Computed values

[r2SCAN] CaNi2Ge in P63/mmc: volume = 17.4 Å3/atom
[r2SCAN] Ti5Mo5Ge2B4 in Cm, monoclinic: crystallographic density Dx = 7.23 g/cm^3, energy relative to the most stable decomposition products = -2 meV atom⁻¹, energy of cohesion = 5.92 eV/atom, electronic DOS g(EF) = 0.40 per eV per atom
[r²SCAN+rVV10] B9O13Cl in C2, monoclinic: crystallographic density Dx = 2.46 g/cm^3, energy relative to the most stable decomposition products = 10 meV atom⁻¹, energy of cohesion = 6.62 eV/atom
[r2SCAN] strontium palladium silicide (SrPdSi) in P2_13, cubic: magnetic moment = 0.00 μB per atom
[r²SCAN+rVV10] Hg3O2Cl2 in P-1: volume = 20.7 Å3/atom [observed: Hg3O2Cl2 (P21/c): volume = 19.73 Å³/atom (diffraction)]
[r²SCAN+rVV10] barium lanthanum silver sulfide (BaLaAgS3) in Cmcm, orthorhombic: crystallographic density Dx = 5.14 g/cm^3, energy relative to the most stable decomposition products = -20 meV atom⁻¹, energy of cohesion = 5.10 eV/atom
[HSEsol] yttrium tin telluride (Y2SnTe3) in P-4m2, tetragonal: magnetic moment = 0.00 μB per atom
[r²SCAN+D4] TiSbTe2 in P-3m1: E_form = -0.60 eV/atom
[r2SCAN] La8Ge3I8 in P-3m1: volume = 40.4 Å3/atom
[r²SCAN+rVV10] thallium copper oxide (TlCuO) in P4/nmm, tetragonal: magnetic moment = 0.00 μB per atom
[PBE] LuScAl2O6 in Pmc21: crystallographic density Dx = 6.21 g/cm^3, energy relative to the most stable decomposition products = 45 meV atom⁻¹, energy of cohesion = 6.62 eV/atom
[PBE with spin-orbit coupling, self-consistent] Co2RhPt in P4/mmm: MAE per unit volume K (SCF, PBE) = 8.31 MJ/m³, MCA energy per magnetic site (SCF, PBE) = 0.902 meV